1. monoclinic W$_3$TaC$_2$N$_2$ [Cm, monoclinic], +1.6% [001] uniaxial strain: optB88-vdW computed E$_g$ 0.00 eV
2. SrPbPCl [Pmm2]: DFT-HSE06 computed E$_g$ 0.98 eV
3. trigonal Ge$_2$HgS$_2$Te [P$\bar{3}$m1, trigonal], P = 1.5 GPa: DFT-HSE06 (remark: doubtful) computed E$_g$ 0.36 eV
4. trigonal Sc$_3$As$_2$Se [P$\bar{3}$m1, trigonal], +0.5% [11$\bar{2}$0] uniaxial strain: DFT-PBEsol computed E$_g$ 0.00 eV
5. tetragonal In$_2$ZnTa [P4/mmm, tetragonal]: DFT-r2SCAN computed E$_g$ 0.00 eV
6. V3Se [I-42m], +4.5% uniaxial strain along [001]: HISS computed E$_g$ 0.00 eV
7. triclinic YSO [P1, triclinic], ordered Cm structure with 64% unlike-atom pairs: HISS computed E$_g$ 4.08 eV
8. Pu2O2S [P-3m1], +2.4% uniaxial strain along [0001], other dimensions held: HSE12s computed E$_g$ 1.45 eV
9. monoclinic GaAgMg$_2$SeS$_3$ [Cm, monoclinic]: DFT-r2SCAN computed E$_g$ 2.43 eV
10. LiAlO2 [P63/mmc], at 12 GPa: optB88-vdW computed E$_g$ 4.55 eV
11. triclinic C$_{10}$H$_{12}$N$_2$O$_8$S$_2$ [P$\bar{1}$, triclinic], P = 1 GPa: r²SCAN+D3(BJ) computed E$_g$ 3.91 eV
12. cubic tin dioxide [Fd$\bar{3}$m, cubic], -3.6% [110] uniaxial strain: DD-r²SCANH computed E$_g$ 5.07 eV [measured: unstrained SnO2 (P42/mnm): band gap = 3.6 eV (300 K, optical)]
13. hexagonal uranium arsenide [P6$_3$/mmc, hexagonal]: DFT-PBEsol computed E$_g$ 0.00 eV [measured: UAs (Fm-3m): band gap = 0 eV (a metal, no gap)]
14. Pd4In3 [R-3], +1.5% uniaxial strain along [1-100]: DFT-HSE06 computed E$_g$ 0.00 eV
15. tetragonal mercury chromite [I4$_1$/amd, tetragonal], -2% equibiaxial strain in (100): DFT-HSE06 computed E$_g$ 2.74 eV
16. triclinic YBaLiICl$_5$ [P1, triclinic], keeping the LiBaBiICl$_5$ lattice: DFT-HSE06 computed E$_g$ 5.20 eV
17. orthorhombic CrNb$_5$ [Cmmm, orthorhombic]: DFT-HSE06 computed E$_g$ 0.00 eV
18. Cs2K3AuO2Te [P-4m2]: DFT-r2SCAN computed E$_g$ 1.54 eV
19. tetragonal Zn$_3$NiTi$_8$ [P4/mmm, tetragonal]: HISS computed E$_g$ 0.00 eV
20. orthorhombic V$_3$WO$_8$ [Cmmm, orthorhombic], +2% equibiaxial strain in (001): DFT-r2SCAN computed E$_g$ 0.00 eV
21. SF6 [Im-3m], at 6 GPa: DFT (LDA) computed E$_g$ 6.66 eV
22. rhombohedral In$_3$Te$_4$ [R$\bar{3}$m, rhombohedral], uniaxial ε_[0001] = +3%, ε$_⊥$ = 0: DFT-r2SCAN computed E$_g$ 0.00 eV
23. trigonal NiZn$_2$Ag$_3$Na$_3$O$_6$ [P31m, trigonal]: DFT-HSE06 computed E$_g$ 0.00 eV
24. tetragonal B$_4$P$_3$As [I$\bar{4}$2m, tetragonal], -2% [001] uniaxial strain: GW (G0W0 from HSE06) computed E$_g$ 1.78 eV
25. BaSr3Zr4O12 [P-42m]: PBE0 computed E$_g$ 5.82 eV
26. WVS4 [Cmm2], on the lattice of WMoS4: rev-vdW-DF2 computed E$_g$ 0.00 eV
27. orthorhombic Ni$_4$PdCoPt$_2$Si$_4$ [Amm2, orthorhombic], +0.5% equibiaxial strain in (001): DFT-HSE06 computed E$_g$ 0.00 eV
28. triclinic C$_{10}$H$_6$Cl$_2$N$_2$S$_2$ [P$\bar{1}$, triclinic], P = 1 GPa: optB88-vdW computed E$_g$ 2.42 eV
29. monoclinic Ni$_8$Pt$_2$Co [C2/m, monoclinic], -1% equibiaxial strain in (010): HISS computed E$_g$ 0.00 eV
30. monoclinic ordered Zr$_{0.5}$Ti$_{0.5}$Se$_2$ [P2/m, monoclinic], -2% equibiaxial strain in (001): rVV10 computed E$_g$ 0.00 eV
31. trigonal PtSnTiS$_6$ [P3m1, trigonal]: ωB97X computed E$_g$ 5.24 eV
32. AlB4NAs4 [R3m], at 5 GPa: DFT-HSE06 computed E$_g$ 0.00 eV